First-principles data

| Formula | Method | Bulk modulus K [GPa] | experiment |
|---|---|---|---|
| cubic ZnS | DFT (r2SCAN) | 79 | bulk modulus = 76.9 GPa (zincblende, experimental value quoted from literature) |